| Formula | Symmetry | Case | Method | Remark | Result | experiment |
|---|---|---|---|---|---|---|
| CoMoTiHf | P4mm, tetragonal | lattice fixed to that of HfTiMoPt | DFT-r2SCAN | - | lowest optical phonon at the zone centre (negative if imaginary) 97.23 cm⁻¹ | - |
| RbKS | P4_2/mmc, tetragonal | - | PET-OMAD-S (machine-learned potential) | - | shear modulus (Hill average) 8.51 GPa; Young's modulus (Hill average) 22.22 GPa; elastic constant C11 30.27 GPa; elastic constant C12 15.07 GPa; elastic constant C13 11.88 GPa; elastic constant C33 33.62 GPa | - |
| PtFe | P4/mmm, tetragonal | lattice fixed to that of TaPt | DFT (LDA) | - | net moment 1.67 μB/atom | unstrained PtFe (P4/mmm): net moment = 1.7 μB/atom |
| PbAuZr | P-6m2, hexagonal | - | PET-OMAD-S (machine-learned potential) | - | bulk modulus 104 GPa | - |
| HfAgLi2NaS4 | P-42m, tetragonal | - | DFT-r2SCAN | - | highest zone-centre vibration of the computed cell 436.6 cm⁻¹; energy of mixing from NaAg3HfS4 and NaLi3HfS4 in the P-43m structure -6.589 meV/atom | - |
| VSnS4 | R3m, rhombohedral | - | rVV10 | - | energy of formation -0.50 eV/atom | - |
| ZnS | R3m | - | DFT-r2SCAN | - | volume 19.6 Å³/atom | ZnS (8-layer polytype, P63mc): volume = 19.71 Å³/atom (diffraction) |
| hexagonal Ga2S3 | P6_1, hexagonal | under biaxial strain of -1% in the (0001) plane | MACE-MPA-0 (machine-learned potential) | - | volume 22.6 Å³/atom | unstrained Ga2S3 (Cc): volume = 21.34 Å³/atom (294 K, diffraction) |
| CdZn4Te5 | Imm2 | - | DFT-PBEsol | - | theoretical smallest direct gap 1.045 eV | - |
| chalcopyrite-type BeSiP2 | - | - | DFT-PBEsol | - | shear modulus (Hill average) 70.46 GPa; Young's modulus (Hill average) 170.5 GPa; elastic constant C11 166.9 GPa; elastic constant C12 61.78 GPa; elastic constant C13 63.54 GPa | - |
| LaSI | R-3m, rhombohedral | - | rev-vdW-DF2 | - | lowest optical phonon at the zone centre (negative if imaginary) 46.30 cm⁻¹; mean lattice thermal conductivity at 300 K 2.321 W/(m K); lattice thermal conductivity across the c axis at 300 K 3.138 W/(m K); lattice thermal conductivity along the c axis at 300 K 0.688 W/(m K); mean lattice thermal conductivity at 300 K with a single isotope of each element 2.325 W/(m K) | - |
| ZrTaHf2 | Fm-3m | - | DFT-r2SCAN | - | density 12.42 g/cm³; mean distance to the nearest neighbour 3.012 Å; lattice constant a 6.955 Å; mean distance from the Hf site to its 8 nearest neighbours 3.012 Å | - |
| ordered In0.5Ga0.25Al0.25N | P-42m, tetragonal | under biaxial strain of -1% in the (001) plane | DFT-r2SCAN | - | theoretical band gap 1.18 eV | - |
| Ca2C | Fm-3m | - | DFT-r2SCAN | - | energy of formation 0.19 eV/atom | - |
| ordered Mg0.5Zn0.5S | I-42d, tetragonal | pressurized to 3 GPa | DFT-r2SCAN | - | lattice constant a 5.466 Å; lattice constant c 10.85 Å; density 3.151 g/cm³; mean distance to the nearest neighbour 2.338 Å; shortest distance from Zn to its first shell of neighbours 2.315 Å; longest distance from Zn to its first shell of neighbours 2.315 Å | - |
| Au2AgSn | I-4m2 | - | DFT-PBEsol | - | density 14.04 g/cm³; mean distance to the nearest neighbour 2.955 Å; lattice constant a 4.179 Å; lattice constant c 8.407 Å; mean distance from the Ag site to its 12 nearest neighbours 2.961 Å | - |
| tetragonal HfH2 | - | - | DFT-r2SCAN | - | volume 8.6 Å³/atom | volume = 8.79 Å³/atom (diffraction) |
| TiZr2Si2 | P4/mbm | - | DFT-HSE06 | doubtful: it includes the strain energy of another functional's geometry | energy of formation -0.93 eV/atom | - |
| In2NiPd | Fm-3m, cubic | - | DFT (LDA) | - | lowest optical phonon at the zone centre (negative if imaginary) 101.7 cm⁻¹ | - |
| PbBaTe2 | R-3m, rhombohedral | - | DFT-r2SCAN | without LO-TO splitting | top optical phonon 104 cm-1 | - |
| ordered In0.5Al0.5As0.25Sb0.75 | Pmm2, orthorhombic | - | PET-OMat-S (machine-learned potential) | - | shear modulus (Hill average) 23.82 GPa; Young's modulus (Hill average) 60.80 GPa; Poisson's ratio (Hill average) 0.276; Vickers hardness (empirical estimate) 3.597 GPa; longitudinal speed of sound in a polycrystal 4.011 km/s; transverse speed of sound in a polycrystal 2.231 km/s | - |
| PdCuSn2 | Fm-3m | - | DFT-PBEsol | without LO-TO splitting | top optical phonon 114 cm-1 | - |
| SnCa4Te5 | I4/mmm, tetragonal | - | DFT-HSE06 | - | volume 32.5 Å³/atom | - |
| GaBaGeF | P4/nmm, tetragonal | - | DFT-r2SCAN | - | volume 22.2 Å³/atom | - |
| c-BN | - | +3.6% [001] uniaxial strain, lateral dimensions fixed | HISS | - | lowest optical phonon at the zone centre (negative if imaginary) 1048 cm⁻¹ | - |
| GaCd2LiTe4 | I-42m, tetragonal | - | r²SCAN+D3(BJ) | - | volume 31.9 Å³/atom | - |
| ZnFr2F4 | I4/mmm, tetragonal | - | r²SCAN+D4+SOC | - | energy of formation -2.81 eV/atom | - |
| CaO2 | Cmcm | +1.5% biaxial strain in the (001) plane | DFT-PBEsol | - | lowest optical phonon at the zone centre (negative if imaginary) 47.65 cm⁻¹ | - |
| SrHfPd2Al | I-4m2 | - | DFT-HSE06 | - | theoretical band gap 0.00 eV | - |
| NiIrMo2 | I4/mmm, tetragonal | - | DFT-PBEsol | - | density of states within about 0.2 eV of the Fermi level 0.949 states/eV per atom; mean Fermi velocity 3.297 10⁵ m/s; shear modulus (Hill average) 131.2 GPa; Young's modulus (Hill average) 343.4 GPa; elastic constant C11 384.7 GPa; elastic constant C12 268.7 GPa | - |
| Al2InRe | I4/mmm, tetragonal | - | DFT-r2SCAN | - | volume 16.1 Å³/atom | - |
| RhIrSrO6 | P312, trigonal | - | MACE-MPA-0 (machine-learned potential) | - | volume 14.5 Å³/atom | - |